Experiment gives SrV4O9 (P4/n) a volume of 13.19 Å³/atom (diffraction). With r2SCAN+U, we obtain for SrV4O9 [P4/n, No. 85] a volume per atom of 13.3 Å^3/atom.
Calculations on Zr3O3N2 [Cm, No. 8] with DFT-r2SCAN yield a volume per atom of 14.3 Å^3/atom.
Calculations on Li3Zn4AsS8 [P-4, No. 81] with DFT-r2SCAN yield a volume per atom of 19.9 Å^3/atom.
Calculations on Cu21Mn3Si3O12(PO4)5 [P1, No. 1] with DFT-r2SCAN yield a volume per atom of 11.5 Å^3/atom.
With DFT-PBEsol, we obtain for CuHf3S6 [P31m, No. 157] a volume per atom of 19.7 Å^3/atom.
With r2SCAN+U, we obtain for Tl2W3O12 [C2/c, No. 15] a volume per atom of 13.5 Å^3/atom.
Calculations on ZnRe2N4 [P6_3/mmc, No. 194] with DFT-r2SCAN yield a volume per atom of 11.2 Å^3/atom.
With DFT-r2SCAN, we obtain for AgBiO2 [R-3m] a volume per atom of 18.4 Å^3/atom.
Calculations on SrCu2SnSe4 [Ama2] with HSEsol yield a volume per atom of 24.3 Å^3/atom.
With r2SCAN+rVV10, we obtain for Cs2LuMg2ScSe6 [P2_1/c, No. 14] a volume per atom of 29.5 Å^3/atom.
With DFT-r2SCAN, we obtain for Sm2NiSiI [P-6m2, No. 187] a volume per atom of 24.4 Å^3/atom.
Calculations on Ag2InAlTe4 [I-42m, No. 121] with HSE06+D3 yield a volume per atom of 30.7 Å^3/atom.
With DFT-r2SCAN, we obtain for Sc3BO6 [Pnma] a volume per atom of 10.8 Å^3/atom.
With DFT-PBEsol, we obtain for PaV2Si2C [P4/mmm] a volume per atom of 14.0 Å^3/atom.
With DFT-r2SCAN, we obtain for La2Ni2In [Cmmm, No. 65] a volume per atom of 23.1 Å^3/atom.
Calculations on Ba2Te3Se3 [Cm] with DFT-r2SCAN yield a volume per atom of 31.9 Å^3/atom.
With DFT-r2SCAN, we obtain for Na3LiMo6Se8 [P-1, No. 2] a volume per atom of 20.2 Å^3/atom.
Calculations on Pd2ZnSi [P21] with DFT-r2SCAN yield a volume per atom of 14.1 Å^3/atom.
With DFT-r2SCAN, we obtain for Ru9Rh6PdAu8 [C2/m, No. 12] a volume per atom of 14.9 Å^3/atom.
Calculations on NiPtO3 [P2_1/c, No. 14] with r2SCAN+U yield a volume per atom of 10.4 Å^3/atom.
With DFT-r2SCAN, we obtain for A15 Nb3Bi a volume per atom of 19.2 Å^3/atom.
With HSE06+D3, we obtain for B3As2P [Imm2, No. 44] a volume per atom of 12.5 Å^3/atom.
With DFT-r2SCAN, we obtain for double perovskite Sr2ZnUO6 a volume per atom of 13.8 Å^3/atom.
With DFT-r2SCAN, we obtain for Mg9PtSi10P20 [I-4, No. 82] a volume per atom of 20.5 Å^3/atom.
Calculations on KScO2 [R-3m, No. 166] with DFT-r2SCAN yield a volume per atom of 13.7 Å^3/atom.
With DFT-HSE06, we obtain for Ba2BiNbO6 [R-3, No. 148] a volume per atom of 15.6 Å^3/atom.
With r2SCAN+rVV10, we obtain for W3Zn5Al10 [P321] a volume per atom of 14.9 Å^3/atom.
Calculations on Ca8PtGe15O40 [C2, No. 5] with r2SCANh yield a volume per atom of 10.8 Å^3/atom.
In the lab, MoO2 (P21/c) shows a volume of 10.83 Å³/atom (diffraction). Calculations on molybdenum dioxide (MoO2) [P6_3/mmc, No. 194] with HSE06+D3 yield a volume per atom of 10.8 Å^3/atom.
Calculations on Ta2Mo7S2 [I4/mmm] with r2SCAN+rVV10 yield a volume per atom of 16.1 Å^3/atom.
Calculations on Y6N5F [C2/m, No. 12] with DFT-r2SCAN yield a volume per atom of 14.7 Å^3/atom.
With DFT-r2SCAN, we obtain for Na2NiGa6Al20O41 [C2/m, No. 12] a volume per atom of 9.8 Å^3/atom.